DFT results

Q: What does SevenNet-l3i5 (machine-learned potential) give for SnSiGeO₆ (space group P1)?
A: The aggregate shear-wave velocity V_S is 2.274 km/s and the Debye temperature from elastic constants is 303.0 K.

Task: estimate the GGA-PBEsol result for the (100) surface plane of TiTaGeSi₃ (space group C2) (film thickness 6.3 Å).
Answer: surface energy per unit area 2.11 J/m²

Q: What does GGA-PBE give for Sc₃Al₂N₅ (space group Immm)?
A: The aggregate shear-wave velocity V_S is 5.979 km/s and the Debye temperature from elastic constants is 903.9 K.

Q: What does r²SCAN give for the (100) surface plane of Sc₃InN₄ (space group I4/mmm) (film thickness 4.5 Å)?
A: The electron affinity is 2.39 eV.

Q: What does GGA-PBEsol give for the (112̄0) surface plane of Mg₂AsI (space group R3m) (film thickness 8.8 Å)?
A: The IP is 5.14 eV.

Q: What does PBE+D3(BJ) give for MgZnSSe (space group I2₁2₁2₁) (remark: doubtful: the cell isn't fully relaxed)?
A: The average volume per atom is 22.8 Å³ per atom.

Task: estimate the PET-OMat-S (machine-learned potential) result for a neutral aluminum-on-phosphorus antisite (Al(P)) (site 7 of 7) in GaAl₆P₇ (space group Cm) (42-atom cell, μ_i = μ_i(pure element)).
Answer: ΔE_f 4.05 eV

Q: What does rev-vdW-DF2 give for a sheet of Sb2SeTe2 (space group R3m) (2 layers)?
A: The cleaving energy is 0.41 J/m².

Q: What does GGA-PBE give for the (010) surface plane of YIn₂Cu₃O₆ (space group C2/m) (film thickness 10.1 Å) (remark: doubtful: it includes the strain energy of another functional's geometry)?
A: The surface energy per unit area is 0.76 J/m².

Q: What does DFT-LDA give for the (001) surface plane of yttrium orthochromite (YCrO₃) (space group Pnma) (film thickness 5.2 Å) (remark: not the ground state)?
A: The IP is 4.37 eV.

Task: estimate the WC result for a sheet of Ga₂SeS (space group P3̄m1) (layer count 3).
Answer: calculated direct gap E_g,dir 1.461 eV

Q: What does PBE0@PBE give for the (001) surface plane of scheelite-type hafnium germanate (film thickness 10.6 Å)?
A: The IP is 9.22 eV.

Q: What does HSE give for the (112̄0) surface plane of MnZnS₂ (space group P3m1) (film thickness 7.7 Å) (remark: not the ground state)?
A: The maximum local spin moment is 4.490 μ_B.

Q: What does GGA-PBEsol give for InAlN₂ (space group Pna2₁)?
A: The average volume per atom is 12.7 Å³ per atom.

Q: What does HSE give for AlIn₃AsSb₃ (space group R3m) (remark: doubtful: it includes the strain energy of another functional's geometry)?
A: The mixing energy relative to Al₄AsSb₃ and In₄AsSb₃ in the P4̄3m structure is 6.333 meV atom⁻¹.

Task: estimate the TPSS result for arsenic substituting for tellurium (As(Te)) (3-fold site) in SnSb₂S₂Te₂ (space group R3m) (site fraction 1/8) (remark: doubtful: it includes the strain energy of another functional's geometry).
Answer: ΔE_sub 0.10 eV

Q: What does r²SCAN give for a neutral Sn-on-Si antisite (next to 1 Ge and 3 Sn) in Sn2Ge3Si3 (space group Pm) (32-atom cell)?
A: The average outward relaxation of the first-neighbor shell around the defect is 0.169 Å and the maximum host-atom displacement is 0.171 Å.

Q: What does optB88-vdW give for niobium substituting for molybdenum (Nb(Mo)) (next to 4 S and 2 Se) in Mo₄S₄SeTe₃ (space group Cm) (site fraction 1/8)?
A: The calculated ε(lowest unoccupied) − ε(highest occupied) is 0.000 eV.

Task: estimate the PBE+D3(BJ) result for a neutral selenium vacancy (V(Se)) (site 2 of 3) in WMoSSe₃ (space group P3m1) (calculated in a cell of 24 atoms).
Answer: calculated max. energy gap near E_F 0.588 eV and calculated ε(lowest unoccupied) − ε(highest occupied) 0.588 eV

Task: estimate the RPBE result for the (112̄0) surface plane of InAl₂P₂As (space group P3m1) (film thickness 6.0 Å) (remark: doubtful: it includes the strain energy of another functional's geometry).
Answer: surface energy per unit area 0.62 J/m²

Task: estimate the optB88-vdW result for elemental tin (Sn) (space group Cmcm).
Answer: average volume per atom 36.5 Å³ per atom
As measured, Sn (I41/amd) has a volume of 27.06 Å³/atom (298 K, diffraction).

Q: What does DFT-LDA give for phosphorus substituting for sulfur (P(S)) (site 2 of 3) in Hf₂ZrS₆ (space group P3̄m1) (site fraction 1/24)?
A: The calculated ε(lowest unoccupied) − ε(highest occupied) is 0.000 eV.

Task: estimate the DFT-LDA result for GaAl₂ (space group C2/c).
Answer: electronic density of states near the Fermi level (within about 0.2 eV) 0.378 states/eV per atom

Task: estimate the DFT-LDA result for the (100) surface plane of C54 titanium digermanide (film thickness 3.7 Å).
Answer: electron work function 4.27 eV